DFT results

Q: What does PBEsol+D3(BJ) give for hexagonal LuGaO<sub>3</sub> in P6<sub>3</sub>/mmc (+1% biaxial strain in the (0001) plane)?
A: The cell volume per atom is 12 Å³ per atom.

Task: estimate the GGA-PBE result for tetragonal perovskite strontium hafnate (+4.5% biaxial strain in the (001) plane, other dimensions held).
Answer: ⟨σ<sub>∥</sub>⟩ (tension positive) 12.60 GPa

Q: What does GGA-PBE give for orthorhombic B<sub>3</sub>N<sub>2</sub>P in Imm2?
A: The E<sub>form</sub> is -0.5 eV atom⁻¹.

Q: What does LDA give for rhombohedral ordered Hf<sub>0.6</sub>Zr<sub>0.4</sub>N in R-3m (+1.5% uniaxial strain along [010])?
A: The cell volume per atom is 11 Å³ per atom.

Q: What does MACE-MPA-0 (machine-learned potential) give for hexagonal yttrium oxide sulfide in P-3m1?
A: The cell volume per atom is 17 Å³ per atom.

Q: What does GGA-PBEsol give for monoclinic Mo<sub>4</sub>Re in C2/m (+0.5% biaxial strain in the (001) plane)?
A: The unit cell dimension a is 12.92 Å, the unit cell dimension b is 4.431 Å, the c-axis length is 2.694 Å, the ρ is 12.40 g/cc, the average distance from each atom to its closest neighbor is 2.688 Å and the shortest Mo–neighbor distance in the first coordination shell is 2.679 Å.

Task: estimate the GGA-PBEsol result for monoclinic HfWO<sub>5</sub> in Pm.
Answer: ρ 7.711 g/cc, average distance from each atom to its closest neighbor 1.895 Å, unit cell dimension a 3.875 Å, unit cell dimension b 3.795 Å, c-axis length 6.557 Å and β (conventional cell) 98.99 deg

Q: What does GGA-PBEsol give for trigonal ordered Cd<sub>0.75</sub>Hg<sub>0.25</sub>Te in P3m1 (+0.5% biaxial strain in the (0001) plane) (remark: doubtful: the gap is so narrow that the bands may be crossed or inverted)?
A: The calculated smallest direct gap is 0.089 eV.
In the lab, Cd0.75Hg0.25Te (alloy, F-43m) shows an optical gap of 1.03 eV (film, electrodeposited, annealed at 300 C, optical absorption).

Q: What does LDA give for monoclinic ordered Ge<sub>2.5</sub>Si<sub>1.5</sub>C in Cm (remark: doubtful: it includes the strain energy of another functional's geometry)?
A: The E<sub>form</sub> is 0.3 eV atom⁻¹.

Task: estimate the PBEsol+D3 result for orthorhombic ordered In<sub>0.25</sub>Al<sub>0.75</sub>P<sub>0.5</sub>As<sub>0.5</sub> in Pmm2.
Answer: electron band mass 0.32 m_e

Q: What does TPSS give for hexagonal ScAuGe in P6<sub>3</sub>mc (at 5 GPa)?
A: The cell volume per atom is 18 Å³ per atom.
Measurements on ScAuGe (P63mc) at ambient pressure find a volume of 18.34 Å³/atom (diffraction).

Q: What does SevenNet-l3i5 (machine-learned potential) give for tetragonal ordered Sn<sub>0.25</sub>Si<sub>0.25</sub>Ge<sub>0.5</sub> in P-4m2?
A: The cell volume per atom is 25 Å³ per atom.